crystal & space group & case & lab value & theory & result \\
\hline
La2ScSn2 & Immm & - & - & PBEsol & N(E) within ~0.2 eV of E$_F$ 0.988 states/eV per atom; shear modulus (VRH average) 36.95 GPa; E$_{VRH}$ 92.46 GPa; Poisson's ratio ν$_H$ in the Hill approximation 0.251; polycrystalline P-wave velocity 4.196 km/s; v$_t$ (polycrystal) 2.419 km/s \\
trigonal NiPt$_4$Al$_5$ & P3m1 & - & - & r²SCAN & N(E) within ~0.2 eV of E$_F$ 0.381 states/eV per atom \\
body-centered cubic titanium & - & - & - & r²SCAN & N(E) within ~0.2 eV of E$_F$ 2.212 states/eV per atom; mean magnitude of the group velocity on the Fermi surface 2.963 10⁵ m/s \\
Ga4NAs3 & P3m1 & on the lattice of Ga4NP3 & - & HSE06 & N(E) within ~0.2 eV of E$_F$ 0.035 states/eV per atom \\
tetragonal Ti$_3$MoAl$_2$ & P4/mmm & - & - & WC & N(E) within ~0.2 eV of E$_F$ 0.655 states/eV per atom \\
tetragonal Au$_4$Ag$_4$Ge & I4/mmm & - & - & OFR2 & N(E) within ~0.2 eV of E$_F$ 0.293 states/eV per atom \\
fcc cobalt & - & - & Co (cubic close-packed (fcc), nanocrystalline, Fm-3m): ordered moment 1.8 μB (film, 21.6 nm, for Co, 300 K, SQUID magnetometry) & LDA & N(E) within ~0.2 eV of E$_F$ 1.196 states/eV per atom; mean magnitude of the group velocity on the Fermi surface 3.614 10⁵ m/s; spin polarization ratio near the Fermi energy -67.69 %; maximum site-projected spin moment 1.626 μ_B \\
tetragonal Nb$_2$MoCo & P4/mmm & - & - & PBEsol & N(E) within ~0.2 eV of E$_F$ 0.898 states/eV per atom; mean magnitude of the group velocity on the Fermi surface 3.077 10⁵ m/s; maximum site-projected spin moment 0.000 μ_B; spin polarization ratio near the Fermi energy 14.03 % \\
orthorhombic Re$_5$Fe & Cmmm & in the Mn$_5$Fe lattice & - & HSE06 & N(E) within ~0.2 eV of E$_F$ 0.648 states/eV per atom \\
rhombohedral CsNa$_2$As & R3m & - & - & PBEsol & N(E) within ~0.2 eV of E$_F$ 0.251 states/eV per atom; mean magnitude of the group velocity on the Fermi surface 1.272 10⁵ m/s; energy relative to the Pmmn phase 28.43 meV/atom \\
tetragonal Cd$_2$HgSe$_3$ & I4/mmm & - & - & r2SCAN+rVV10 & N(E) within ~0.2 eV of E$_F$ 0.316 states/eV per atom \\
W$_3$NbS$_7$Se & - & isolated sheet & - & GFN1-xTB (tight binding) & N(E) within ~0.2 eV of E$_F$ 0.543 states/eV per atom \\